r2SCAN+SOC run on Hf1 S3 Te1 V1 (space group No. 156) finished: density of states within about 0.2 eV of the Fermi level = 0.390 states/eV per atom, largest spin moment on one atom = 1.557 μB, largest orbital moment on one atom, in size = 0.048 μB
r2SCAN meta-GGA run on Ge5 Te7 (space group No. 12) finished: density = 6.170 g/cm³, mean distance to the nearest neighbour = 2.801 Å, lattice constant a = 13.69 Å, lattice constant b = 4.034 Å, lattice constant c = 12.32 Å, β of the conventional cell = 96.28 °
optB86b-vdW run on Ba1 Lu1 O8 P2 (space group No. 164) finished: density of states within about 0.4 eV of the Fermi level = 0.782 states/eV per atom
r2SCAN meta-GGA run on Au4 Ca3 Nb1 (space group No. 123) finished: calculated band gap = 0.00 eV
HSE06 hybrid DFT run on TaAlW2Mo2 (space group I4/mmm) finished: formation energy = 0.02 eV per atom
ωB97X run on Ge1 Hf1 N2 O1 (space group No. 9), -1% (001) biaxial strain finished: calculated band gap = 9.27 eV
r2SCAN meta-GGA run on pyrochlore Y2V2O7, +2.25% biaxial (111) strain at constant perpendicular cell length finished: magnetic moment = 0.18 μB per atom
rev-vdW-DF2 run on In1 V3 (space group No. 123) finished: volume = 15.1 Å³ per atom
r2SCAN meta-GGA run on Ga2AlN2Sb (space group Imm2) finished: density = 4.891 g/cm³, mean distance to the nearest neighbour = 2.053 Å, lattice constant a = 3.097 Å, lattice constant b = 3.213 Å, lattice constant c = 21.58 Å, mean distance from the Sb site to its 4 nearest neighbours = 2.935 Å
HSE06 hybrid DFT run on post-perovskite MgGeO3 (space group Cmcm) finished: lattice constant a = 2.804 Å, lattice constant b = 9.334 Å, lattice constant c = 6.920 Å, density = 5.315 g/cm³, mean distance to the nearest neighbour = 1.925 Å; vs experimental value: MgGeO3 (ilmenite, R-3): density = 4.97 g/cm³
DFT-LDA run on Cd2 P1 Pb2 Sb3 (space group No. 5) (remark: doubtful: it includes the strain energy of another functional's geometry) finished: formation energy = 0.10 eV per atom
DFT (PBEsol) run on Fe4 Hf3 Ta1 (space group No. 123) finished: density of states within about 0.2 eV of the Fermi level = 0.599 states/eV per atom, spin polarisation near the Fermi level = 56.09 %, largest spin moment on one atom = 0.635 μB, magnetocrystalline anisotropy (positive for an easy axis) = -0.006 meV/atom, magnetocrystalline anisotropy per volume (positive for an easy axis) = -0.064 MJ/m³, orbital moment of the most magnetic element = 0.011 μB
r2SCAN meta-GGA run on Au1 Cl1 I2 Rb4 (space group No. 74) finished: volume = 45.0 Å³ per atom
r2SCAN meta-GGA run on V4 Zr1 (space group No. 87) finished: density = 6.420 g/cm³, mean distance to the nearest neighbour = 2.623 Å, lattice constant a = 7.061 Å, lattice constant c = 3.061 Å, mean distance from the V site to its 14 nearest neighbours = 2.882 Å
DFT (PBEsol) run on Mg2In3MnS8 (space group R-3m), at 1.5 GPa finished: density of states within about 0.4 eV of the Fermi level = 0.182 states/eV per atom, spin polarisation near the Fermi level = 52.61 %, largest spin moment on one atom = 3.620 μB
revTPSS run on As1 In2 Sb1 (space group No. 115), +1% [110] uniaxial strain finished: calculated band gap = 0.00 eV; vs experimental value: InAs0.50Sb0.50 (alloy, zinc blende, F-43m): band gap = 0.11 eV (film, 5 K, magneto-infrared transmission)
HSE06 hybrid DFT run on Pb4 S3 Te1 (space group No. 12), -0.75% [100] uniaxial strain finished: lattice constant a = 14.23 Å, lattice constant b = 4.323 Å, lattice constant c = 7.477 Å, density = 7.713 g/cm³, mean distance to the nearest neighbour = 3.013 Å, shortest distance from Te to its first shell of neighbours = 3.157 Å
r2SCAN meta-GGA run on As2 Ca1 Ni2 (space group No. 129) finished: formation energy = -0.73 eV per atom
r2SCAN meta-GGA run on beta-BeO finished: lowest optical phonon at the zone centre (negative if imaginary) = 189.1 cm⁻¹
HSE06 hybrid DFT run on Pt1 S4 Sn1 (space group No. 13) finished: calculated band gap = 1.91 eV
r2SCAN meta-GGA run on B1 Ga2 In1 Sb4 (space group No. 160) finished: volume = 27.7 Å³ per atom
r2SCAN+D3(BJ) run on Cu5 Ti1 (space group No. 216) finished: formation energy = -0.02 eV per atom
PET-OMat-S (machine-learned potential) run on rocksalt HgSe (space group No. 225), at 1.5 GPa finished: volume = 23.9 Å³ per atom; vs experimental value: HgSe (F-43m) at ambient pressure: volume = 28.15 Å³/atom (diffraction)
HSE06 hybrid DFT run on N3 Zr4 (space group No. 65), +2.4% (001) biaxial strain finished: density of states within about 0.2 eV of the Fermi level = 0.336 states/eV per atom